Simulation summary

We ran MS-B86bl on a neutral copper-site vacancy in AlCu2Pt2 [R-3m, No. 166] (35-atom supercell) and found that its average DOS within approximately ±0.4 eV of the Fermi level is 0.600 states/eV per atom.
We ran vdW-DF-C09 on CuSr2S3 [Immm, No. 71] and found that its average DOS within approximately ±0.4 eV of the Fermi level is 0.151 states/eV per atom.
We ran AM05 on ruthenium incorporated on the iridium sublattice in CoIrSr2Si2 [P-4m2, No. 115] (1 of 4 replaced) and found that its average DOS within approximately ±0.4 eV of the Fermi level is 0.569 states/eV per atom.
When chlorine incorporated on the boron sublattice in AlB2-type VB2 (1 of 16 replaced) is calculated with GAM (remark: doubtful: it relaxed to a cell whose proportions differ from the given one's by over 8%), the average DOS within approximately ±0.4 eV of the Fermi level is 0.429 states/eV per atom.
When FeZrP [Pnma, No. 62] is calculated with LDA, the average DOS within approximately ±0.4 eV of the Fermi level is 0.708 states/eV per atom.
When In substituting for Ir in Mo3Ir [Pm-3n] (1 in 8) is calculated with HSE06, the average DOS within approximately ±0.4 eV of the Fermi level is 0.802 states/eV per atom.
We ran r2SCAN+D3(BJ) on a neutral zirconium antisite on the tin site in Sn3Zr5S [P6_3/mcm, No. 193] (36-atom supercell) and found that its average DOS within approximately ±0.4 eV of the Fermi level is 0.524 states/eV per atom.
We ran PBEsol on ordered Hf1.5Zr1.5In4 [Amm2, No. 38] and found that its average DOS within approximately ±0.4 eV of the Fermi level is 0.651 states/eV per atom and its formation energy referenced to the P4/mbm phases of Hf3In4 and Zr3In4 is -11.65 meV per atom.
When copper incorporated on the palladium sublattice in Zn2PdTi [F-43m, No. 216] (1 of 8 replaced) is calculated with r2SCAN, the average DOS within approximately ±0.4 eV of the Fermi level is 0.410 states/eV per atom.
When a neutral Sr vacancy in SrMnP [P4/nmm] (24-atom cell) is calculated with PBEsol, the average DOS within approximately ±0.4 eV of the Fermi level is 0.694 states/eV per atom, the spin polarization ratio near the Fermi energy is -23.24 %, the net μ_spin per cell is 12.71 μB and the largest single-site spin moment (m_max) is 1.543 μB.
We ran r2SCAN on PdZr2Sb3 [P-4m2, No. 115] and found that its average DOS within approximately ±0.4 eV of the Fermi level is 0.487 states/eV per atom.
We ran r2SCAN+SOC on Cu3La2Si [P6_3/mmc, No. 194] and found that its average DOS within approximately ±0.4 eV of the Fermi level is 0.400 states/eV per atom.
We ran r2SCAN on a neutral interstitial helium atom in CoCu2Ba2O2S2 [I4/mmm, No. 139] (36-atom supercell) (remark: doubtful) and found that its average DOS within approximately ±0.4 eV of the Fermi level is 0.109 states/eV per atom, its spin polarization ratio near the Fermi energy is -33.35 % and its net μ_spin per cell is 10.84 μB.
When Ge substituting for Al (site 1 of 6) in TaNb3Al12 [P2/m] (1 in 24) is calculated with optB86b-vdW, the average DOS within approximately ±0.4 eV of the Fermi level is 0.215 states/eV per atom.
We ran HSE06 on Ru3V2 [I4/mmm, No. 139] and found that its average DOS within approximately ±0.4 eV of the Fermi level is 0.516 states/eV per atom.
When lead incorporated on the aluminum sublattice (site 1 of 3) in Al4Ag3MgCa2 [C222, No. 21] (1 of 12 replaced) is calculated with PBEsol, the average DOS within approximately ±0.4 eV of the Fermi level is 0.477 states/eV per atom.
Experiment gives MgLa2IrO6 (P21/c) an ordered moment of 0.6 μB (for Ir, new refinement of earlier neutron powder data). We ran PBEsol on MgLa2IrO6 [P21/c] and found that its average DOS within approximately ±0.4 eV of the Fermi level is 0.503 states/eV per atom, its spin polarization ratio near the Fermi energy is -32.59 % and its largest single-site spin moment (m_max) is 0.458 μB.
We ran HSE06 on a neutral arsenic interstitial in PdZrAs [P31m, No. 157] (27-atom supercell) and found that its average DOS within approximately ±0.4 eV of the Fermi level is 0.344 states/eV per atom.
We ran r2SCAN on hcp Mg [P6_3/mmc, No. 194] and found that its average DOS within approximately ±0.4 eV of the Fermi level is 0.355 states/eV per atom.
When Mo substituting for Al (site 1 of 3) in TiAl2 [Cmmm] (1 in 24) is calculated with HSE06, the average DOS within approximately ±0.4 eV of the Fermi level is 0.369 states/eV per atom.
We ran PBEsol on Ge5Si2C [Cm, No. 8] and found that its average DOS within approximately ±0.4 eV of the Fermi level is 0.081 states/eV per atom.
When a neutral lead-site vacancy in OsPbO3 [I4_1/amd, No. 141] (40-atom supercell) is calculated with BEEF-vdW, the average DOS within approximately ±0.4 eV of the Fermi level is 0.580 states/eV per atom.
We ran LDA on lead incorporated on the zirconium sublattice in NbZrHf2N4 [P-6m2, No. 187] (1 of 4 replaced) and found that its average DOS within approximately ±0.4 eV of the Fermi level is 0.358 states/eV per atom.
We ran rev-vdW-DF2 on a neutral gold interstitial in Sn8Cu3Au5 [P3m1, No. 156] (48-atom supercell) and found that its average DOS within approximately ±0.4 eV of the Fermi level is 0.343 states/eV per atom.